Calculations on the tetragonal AsCuOTh (100) surface in P4/nmm (slab thickness = 7.9 Å) with DFT-LDA yield a density of states within about 0.2 eV of the Fermi energy of 0.308 states/eV per atom. With r2SCAN meta-GGA, we obtain for Ir at the Mg position in karrooite (MgO<sub>5</sub>Ti<sub>2</sub>) (substitution level 1/6) (remark: doubtful) a total spin magnetic moment of the cell of 1 μB. With DFT (PBEsol), we obtain for tetragonal CdMg<sub>2</sub>Te<sub>5</sub>Zn<sub>2</sub> in I-4m2 (remark: without LO-TO splitting) an ω<sub>max</sub>(Γ) of 293 1/cm. With DFT-LDA, we obtain for the (010) surface of Hg3STe2 in Imm2 (6.7 Å film) an ionization potential (IP) of 5.27 eV. Calculations on a thin film exposing the (11-20) face of AgBa<sub>2</sub>Si (roughly 9 angstroms thick, using the ordered phase's crystallographic axes, outermost silver atoms replaced by copper) with r2SCAN meta-GGA (remark: doubtful: the cells may be in different spin or electronic states, so their differences needn't come from the stated change) yield an EA of 2.18 eV. With HSE06 hybrid DFT, we obtain for orthorhombic CsFe<sub>2</sub>PSb in Cmcm a magnetic moment per atom of 1.00 μ_B/atom. With r2SCAN meta-GGA, we obtain for the hexagonal NiSiTa (10-10) surface in P-62m (slab thickness = 5.3 Å) a work function of 3.98 eV. With HSE06 hybrid DFT, we obtain for the trigonal Ga<sub>3</sub>N<sub>2</sub>P (11-20) surface in P3m1 (slab thickness = 10.2 Å) an EA of 4.05 eV. With DFT-LDA, we obtain for rhombohedral CdCl<sub>2</sub> in R-3m a theoretical direct band gap of 3.348 eV. In the lab, it shows a band gap of 6.4 eV (single crystal, near-normal-incidence reflectance). Calculations on Cu9Al4 in P-43m with HSE06 hybrid DFT yield a density of states within about 0.4 eV of the Fermi energy of 0.142 states/eV per atom. Calculations on the orthorhombic AuCaGa (100) surface in Imm2 (slab thickness = 9.0 Å) with DFT (PBEsol) yield a density of states within about 0.2 eV of the Fermi energy of 0.535 states/eV per atom. Calculations on the orthorhombic N<sub>3</sub>WY (100) surface in Ama2 (slab thickness = 5.6 Å) with HSE06 hybrid DFT yield an E<sub>surf</sub> of 1.53 J/m². Calculations on the monoclinic P<sub>3</sub>Tc<sub>2</sub> (100) surface in C2/m (slab thickness = 5.1 Å) with r2SCAN+SOC yield a work function of 4.99 eV. With GW (G₀W₀@PBEsol), we obtain for monoclinic AlB<sub>3</sub>N<sub>2</sub>P<sub>2</sub> in Cm a theoretical band gap E<sub>g</sub> of 2.46 eV. With r2SCAN meta-GGA, we obtain for monoclinic AgAlBaGa<sub>2</sub> in C2 a density of states within about 0.4 eV of the Fermi energy of 0.384 states/eV per atom. With r2SCAN+SOC, we obtain for S substituting for Te (site 1 of 2) in Sc8Bi3AsTe4 in R-3m (1 in 8) a density of states within about 0.4 eV of the Fermi energy of 0.540 states/eV per atom. With DFT-LDA, we obtain for Bi at the S position in 1T-NbS<sub>2</sub> in P-3m1 (substitution level 1/18) (remark: doubtful: it includes the strain energy of another functional's geometry) a substitutional energy of 1.95 eV. Calculations on a thin film exposing the (100) face of MnSiSr (roughly 10 angstroms thick, using the ordered phase's crystallographic axes, outermost strontium atoms replaced by barium) with HSE06 hybrid DFT (remark: doubtful) yield a work function of 2.52 eV. Calculations on a neutral Pd vacancy in hexagonal AgCa<sub>2</sub>Pd<sub>3</sub> in P6<sub>3</sub>/mmc (periodic cell with 36 atoms) with DFT (PBEsol) yield a density of states within about 0.4 eV of the Fermi energy of 0.414 states/eV per atom. With MACE-MPA-0 (machine-learned potential), we obtain for La2Ru2GeSi in P4mm a bulk elastic modulus of 52 GPa. Calculations on a neutral Te vacancy in a sheet of MoSe<sub>2</sub>Te<sub>2</sub>W (periodic cell with 36 atoms) with DFT (PBEsol) yield a theoretical width of the largest electronic gap close to E<sub>F</sub> of 0.955 eV and a theoretical energy of the lowest unoccupied state relative to the highest occupied state of 0.955 eV. Calculations on a neutral C vacancy in cubic CSc<sub>3</sub>Si in Pm-3m (supercell size: 35 atoms, reference: pure elements) with HSE06 hybrid DFT (remark: doubtful: it includes the strain energy of another functional's geometry) yield a defect formation enthalpy ΔH<sub>f</sub> of 2.91 eV. Calculations on the (100) surface of Ti2IrGe2 in P4/mnc (9.6 Å film) with r2SCAN+SOC yield a work function of 4.00 eV. With DFT-LDA, we obtain for tetragonal AgBiMg in P4/nmm a density of states within about 0.2 eV of the Fermi energy of 0.207 states/eV per atom.